Computed values

PBE gives Y2CoO4 in I4/mmm (at 4 GPa) a density of states within about 0.2 eV of the Fermi level of 0.364 states/eV per atom, a spin polarisation near the Fermi level of -65.77 % and a largest spin moment on one atom of 1.562 μB.
MACE-MPA-0 (machine-learned potential) gives tetragonal perovskite O₃RuSr in I4/mcm, No. 140 (uniaxially strained by +2.4% along [110]) a volume of 12.7 Å³ per atom. Measurements on unstrained O3RuSr (Pnma) find a volume of 12.08 Å³/atom (diffraction).
PBE gives WC-type TeZr (+0.75% (0001) biaxial strain) a computed band gap of 0.00 eV.
LDA predicts that tetragonal BiClO in P4/nmm, No. 129 has a bulk modulus of 74 GPa. In the lab, BiClO (P4/nmm) shows a bulk modulus of 54 GPa (nanostructure, high-pressure X-ray diffraction).
r2SCAN gives a sheet of NbTe₄W (ε_biax = +3% in plane) (remark: without LO-TO splitting) a top optical phonon of 243 cm⁻¹.
LDA gives rhombohedral Mg₂PbTe₄Zn in R3m, No. 160 (lattice parameters set to Mg₂HgZnTe₄ values) a mean electron mass of 0.19 electron masses.
MS2 gives orthorhombic O₂Sn in C222₁, No. 20 a volume of 22.5 Å³ per atom. Experimentally, O2Sn (P42/mnm) has a volume of 11.97 Å³/atom (diffraction).
PET-OMat-S (machine-learned potential) predicts that orthorhombic Cu₂NbZr in Amm2, No. 38 has an energy of formation of 0.03 eV per atom.
PBE gives rhombohedral C₂CdO₆Zn in R3̄, No. 148 a mean electron mass of 0.66 electron masses.
PBE gives monoclinic Al₃As₂GaP₂ in Pm, No. 6 (+1% (001) biaxial strain) a lowest optical phonon at the zone centre (negative if imaginary) of 87.95 cm⁻¹, a mean electronic relative permittivity of 9.691 and a long-wavelength refractive index (mean over directions) of 3.113.
PBE predicts that tetragonal CuMnRbS₂ in I4̄m2, No. 119 has a lattice constant a of 4.000 Å, a lattice constant c of 13.84 Å, a density of 4.022 g/cm³, a mean distance to the nearest neighbour of 2.643 Å, a shortest distance from S to its first shell of neighbours of 2.425 Å and a longest distance from S to its first shell of neighbours of 2.425 Å.
PBE+D3(BJ) predicts that rhombohedral MoSeTe in R3m, No. 160 has a volume of 21.6 Å³ per atom.
PBEsol predicts that monoclinic As₆SbSn₅ in Cm, No. 8 has a density of states within about 0.4 eV of the Fermi level of 0.398 states/eV per atom.
PBE predicts that tetragonal O₂Zr has an energy relative to the fluorite structure of -34.11 meV/atom.
PBE gives rhombohedral ScSe₂Tl in R3̄m, No. 166 a hole mass (harmonic mean over directions) of 0.238 m_e.
LDA predicts that W3TiS7Se in P3m1 has a density of states within about 0.4 eV of the Fermi level of 0.160 states/eV per atom.
r2SCAN predicts that monoclinic Co₃GeNiSi₃ in Pm, No. 6 has a density of states within about 0.2 eV of the Fermi level of 0.364 states/eV per atom.
PET-OMat-S (machine-learned potential) predicts that orthorhombic BFe₃ in Cmcm, No. 63 has a volume of 9.7 Å³ per atom.
PBE predicts that Pb2HfTiO6 in Fm-3m has a computed smallest direct gap of 2.518 eV.
LDA gives cubic I₃KSn (under 4 GPa pressure) (remark: doubtful: the k-mesh, or the interpolation on it, may be too coarse; without LO-TO splitting) a top optical phonon of 126 cm⁻¹.
vdW-DF-cx gives orthorhombic CrMoN₂ in Pmm2, No. 25 (-1% (001) biaxial strain) a volume of 8.9 Å³ per atom.
SevenNet-0 (machine-learned potential) gives tetragonal Ba₃Hf₂O₉Zr in P4/mmm, No. 123 (remark: without LO-TO splitting) a top optical phonon of 717 cm⁻¹.
HSEsol gives cubic BaTiO3 in Pm-3m a computed smallest direct gap of 3.174 eV. Experiment gives BaTiO3 (Pm-3m) a band gap of 3.41 eV (thermal gap from high-temperature equilibrium conductivity (above 600 C), conductivity minimum vs PO2).
PBE0 predicts that monoclinic AlIn₂N₆Sc₃ in C2/m, No. 12 has a computed smallest direct gap of 3.836 eV.